{"compound": "Ag8Cu", "space_group": "P-1", "system": "(010) surface, 9.7 Å film", "method": "r2SCAN meta-GGA", "average distance from each atom to its closest neighbor [Å]": 2.748, "film thickness (nucleus to nucleus) [Å]": 8.805, "shortest interatomic contact [Å]": 2.665}
{"compound": "Ba₄SSe₃", "space_group": "R3̄m", "system": "(112̄0)-oriented surface, 9.2 Å film", "method": "HISS", "E_vac − E_VBM [eV]": 4.71}
{"compound": "arsenic triselenide", "space_group": "C2/m", "system": "Pd-on-As substitution (PdAs) (6-fold site), 1 in 12", "method": "DFT (PBEsol)", "remark": "doubtful", "total magnetic moment per cell [μB]": 0.000, "maximum atom-resolved spin moment [μB]": 0.000}
{"compound": "SrScAg₂", "space_group": "P4/mmm", "method": "DFT (PBEsol)", "electronic density of states near the Fermi level (within about 0.4 eV) [states/eV per atom]": 0.786}
{"compound": "ZrNiCuSi₂", "space_group": "I4̄m2", "system": "Nb-on-Zr substitution (NbZr), 1 in 5", "method": "HSE06 hybrid DFT", "substitution energy E_sub [eV]": 1.41}
{"compound": "LuNiAl₂", "space_group": "Cmcm", "method": "DFT-LDA", "remark": "doubtful: it includes the strain energy of another functional's geometry", "ΔEf [eV/atom]": -0.67}
{"compound": "Y3Sc2GaN6", "space_group": "Cm", "system": "neutral Sc-on-Y antisite (site 2 of 3), 36-atom cell, from the pure elements", "method": "DFT (PBEsol)", "energy of formation [eV]": -0.26}
{"compound": "A15 Nb₃Si", "system": "Sb-on-Si substitution (SbSi), 1 in 8", "method": "SG4", "remark": "doubtful: it includes the strain energy of another functional's geometry", "substitution energy E_sub [eV]": 0.44}
{"compound": "CaYPt4In2", "space_group": "P-6m2", "system": "(11-20) surface, 4.5 Å film", "method": "HSE12", "calculated band gap Eg [eV]": 0.00}
{"compound": "MgZnHg₂STe₃", "space_group": "Pm", "method": "DFT (PBEsol)", "ΔEf [eV/atom]": -0.40}
{"compound": "trilayer nickelate La438", "system": "P-on-Ni substitution (PNi) (site 2 of 2), 1 in 6", "method": "HSE06 hybrid DFT", "electronic density of states near the Fermi level (within about 0.4 eV) [states/eV per atom]": 0.067, "spin polarization near the Fermi level [%]": 61.27, "total magnetic moment per cell [μB]": 5, "maximum atom-resolved spin moment [μB]": 1.295}
{"compound": "CuIn₄", "space_group": "P4/nbm", "system": "(001)-oriented surface, 17.3 Å film", "method": "HSE06 hybrid DFT", "E_vac − EF [eV]": 3.84}
{"compound": "Co₂Ag", "space_group": "P3̄m1", "method": "DFT-LDA", "electronic density of states near the Fermi level (within about 0.2 eV) [states/eV per atom]": 0.817, "spin polarization near the Fermi level [%]": -58.36, "maximum atom-resolved spin moment [μB]": 1.611}
{"compound": "Cs₂VCl₄Br₂", "space_group": "I4/mmm", "system": "Rb-on-Cs substitution (Rb_Cs), 1 in 8", "method": "PBEsol+DMFT", "maximum dynamically screened moment of a d shell in the paramagnetic state [μB]": 1.094, "max. d-shell μ_inst [μB]": 1.693}
{"compound": "corundum-type titanium(III) oxide", "space_group": "R3̄c", "system": "Sc-on-Ti substitution (ScTi), 1 in 16", "method": "DFT-LDA", "electronic density of states near the Fermi level (within about 0.4 eV) [states/eV per atom]": 0.518}
{"compound": "Sr₂Zn₄In₃Ge", "space_group": "C222", "system": "Tl-on-In substitution (TlIn) (4-fold site), 1 in 9", "method": "DFT (PBEsol)", "substitution energy E_sub [eV]": 0.31}
{"compound": "RuAl₆Si₂", "space_group": "P6̄2m", "system": "(101̄0)-oriented surface, 17.5 Å film", "method": "MS1", "remark": "doubtful: it includes the strain energy of another functional's geometry", "γ_surf [J/m²]": 0.84}
{"compound": "Y₂Cu₃Zn₄Al", "space_group": "P4̄m2", "system": "neutral Al self-interstitial (Alᵢ), 40-atom cell, from the pure elements", "method": "optB88-vdW", "remark": "doubtful: it includes the strain energy of another functional's geometry", "energy of formation [eV]": 0.93}
{"compound": "Al5As3Se3", "space_group": "Pm", "system": "neutral H interstitial, 33-atom cell, from the pure elements", "method": "WC", "remark": "doubtful: it includes the strain energy of another functional's geometry", "energy of formation [eV]": 0.99}
{"compound": "Ti₆CuNi", "space_group": "P4/mmm", "method": "DFT-LDA", "calculated band gap Eg [eV]": 0.00}
{"compound": "CuAgAl2O4", "space_group": "P2/m", "method": "DFT (PBEsol)", "excess enthalpy over a mechanical mixture of R3̄m CuAlO₂ and R3̄m AgAlO₂ [meV per atom]": 14.78}
{"compound": "silver indium telluride", "space_group": "P4̄m2", "method": "N12-SX", "calculated max. energy gap near EF [eV]": 0.669, "calculated E_LUMO − E_HOMO [eV]": 0.669, "lab value": "AgInTe2 (I-42d): band gap = 0.96 eV"}
{"compound": "Y₁₂Ni₆Sn", "space_group": "Im3̄", "method": "r²SCAN+rVV10", "electronic density of states near the Fermi level (within about 0.4 eV) [states/eV per atom]": 0.783}
{"compound": "MgHgS₂", "space_group": "R3̄m", "system": "neutral Mg vacancy (VMg), 28-atom cell", "method": "HSE06 hybrid DFT", "calculated max. energy gap near EF [eV]": 2.362, "calculated E_LUMO − E_HOMO [eV]": 0.000}